formula	space group	system	theory	remark	result	observed
rhombohedral InBPSb	R3m	-1.5% biaxial strain in the (0001) plane	PBEsol	-	strain normal to the (0001) plane 0.608 %	-
cubic Zn$_3$AlRh$_4$	Im-3m	-	WC	doubtful: it includes the strain energy of another functional's geometry	energy of mixing from RhZn and RhAl in the Pm-3m structure -26.86 meV/atom	-
CaB6	Pm-3m	-	PET-OMAD-S (machine-learned potential)	-	bulk modulus 142 GPa	bulk modulus 170 GPa (powder, synchrotron XRD in a diamond anvil cell at room temperature)
orthorhombic AlGaInP$_3$	Imm2	-	GFN1-xTB (tight binding)	-	volume 23.1 Å³/atom	-
cubic WBeO$_4$	F-43m	-	PBEsol	-	electron effective mass 2.92 m_e	-
cubic PtHfSi	F-43m	-	GLLB-SC	-	electron effective mass 0.91 m_e	-
Na3As-type Li$_3$P	-	-	GW (G₀W₀@PBE)	-	theoretical smallest direct gap 2.970 eV	-
tetragonal Ru$_3$Nb$_2$Ti	P4/mmm	-	r2SCAN+SOC	-	density of states within about 0.2 eV of the Fermi level 0.919 states/eV per atom	-
monoclinic Mg$_3$As$_2$	C2/m	-	PET-OMAD-S (machine-learned potential)	-	volume 21.0 Å³/atom	Mg3As2 (Pn-3m): volume 22.70 Å³/atom (diffraction)
orthorhombic NiLaC$_2$	Amm2	-	PBEsol	-	density of states within about 0.2 eV of the Fermi level 0.513 states/eV per atom; mean Fermi velocity 2.925 10⁵ m/s; Drude plasma energy (mean over directions) 3.190 eV; resistivity times mean free path, ρλ (mean over directions) 15.59 10⁻¹⁶ Ω m²	-
trigonal ordered Ga$_{0.5}$Al$_{0.5}$N	P3m1	-1.2% biaxial strain in the (0001) plane	optB88-vdW	-	electron effective mass 0.24 m_e	-
GaAs	-	+1.5% biaxial strain in the (001) plane	Tersoff (force field)	-	energy relative to the unstrained cell 4.108 meV/atom; mean in-plane stress, positive in tension 1.900 GPa	-
tetragonal ordered In$_{0.5}$Al$_{0.5}$P	P-4m2	+0.8% uniaxial strain along [110]	PBEsol on HSE06 bands + SOC	-	hole mobility at 300 K (mean over directions) 212.0 cm²/(V s); hole mobility at 300 K (along the stress) 192.2 cm²/(V s); hole mobility at 300 K (across the stress, on average) 221.9 cm²/(V s)	-
D019 SnTi$_3$	-	-	BLYP	-	theoretical band gap 0.00 eV	-
LaPb3	Pm-3m	at 8 GPa	PBEsol	-	volume 26.0 Å³/atom	LaPb3 (Pm-3m) at ambient pressure: volume 29.52 Å³/atom (diffraction)
CsCl-type AgLa	-	-	rSCAN	-	density of states within about 0.2 eV of the Fermi level 0.869 states/eV per atom; mean Fermi velocity 5.222 10⁵ m/s	-